First-principles data

Calculations on Ag2AuSn in P3m1, No. 156 (+1.5% biaxial strain in the (0001) plane) with RPBE yield a density of states within about 0.2 eV of the Fermi level of 0.347 states/eV per atom and a mean Fermi velocity of 9.942 10⁵ m/s.
Calculations on HfMoSe3Te in P3m1, No. 156 (+3% biaxial strain in the (0001) plane) with rev-vdW-DF2 yield a density of states within about 0.2 eV of the Fermi level of 0.335 states/eV per atom, an energy relative to the unstrained cell of 15.58 meV/atom and a mean in-plane stress, positive in tension of 3.559 GPa.
With PBEsol, we obtain for Ba2TiFeO6 in P4/mmm, No. 123 (on the lattice of Sr2TiFeO6) a density of states within about 0.2 eV of the Fermi level of 0.176 states/eV per atom, a spin polarisation near the Fermi level of -52.79 % and a largest spin moment on one atom of 2.449 μB.
Calculations on Au4PbBi in F-43m (-1.6% biaxial strain in the (001) plane) with PBEsol yield a density of states within about 0.2 eV of the Fermi level of 0.355 states/eV per atom.
Calculations on La2TiGaS6 in Fm-3m, No. 225 with PBE yield a density of states within about 0.2 eV of the Fermi level of 0.602 states/eV per atom.
Experimentally, unstrained FeB (Pnma) has an ordered moment of 1.1 μB (for Fe, 4 K, magnetisation). With r2SCAN, we obtain for β-FeB in Pnma, No. 62 (-0.8% biaxial strain in the (001) plane) a density of states within about 0.2 eV of the Fermi level of 0.590 states/eV per atom, a spin polarisation near the Fermi level of -33.40 % and a largest spin moment on one atom of 1.934 μB.
Calculations on a two-dimensional crystal of TaSe2 with LDA yield a density of states within about 0.2 eV of the Fermi level of 0.606 states/eV per atom.
With optB88-vdW, we obtain for Sc2TeSe in R-3m, No. 166 a density of states within about 0.2 eV of the Fermi level of 0.599 states/eV per atom.
With LDA, we obtain for MgIrP2 in R3m a density of states within about 0.2 eV of the Fermi level of 0.494 states/eV per atom and a mean Fermi velocity of 5.141 10⁵ m/s.
Calculations on WAl2 in P6222 (on the lattice of WSi2) with PBEsol yield a density of states within about 0.2 eV of the Fermi level of 0.602 states/eV per atom, an elastic constant C11 of 461.9 GPa, an elastic constant C12 of 205.3 GPa, an elastic constant C13 of 137.6 GPa, an elastic constant C33 of 562.4 GPa and an elastic constant C44 of -139.9 GPa.
Experimentally, unstrained CuCl2 (monoclinic layered, C2/m) has an ordered moment of 0.5 μB (for Cu, 2 K, neutron powder diffraction). Calculations on CuCl2 in Pnnm, No. 58 (-3% biaxial strain in the (010) plane, other dimensions held) with rev-vdW-DF2 yield a density of states within about 0.2 eV of the Fermi level of 0.464 states/eV per atom, a spin polarisation near the Fermi level of -10.04 %, a largest spin moment on one atom of 0.413 μB, an energy relative to the unstrained cell of 10.76 meV/atom and a mean in-plane stress, positive in tension of -2.282 GPa.
With PBEsol, we obtain for Ga2SbBN4 in P-6m2, No. 187 a density of states within about 0.2 eV of the Fermi level of 0.236 states/eV per atom.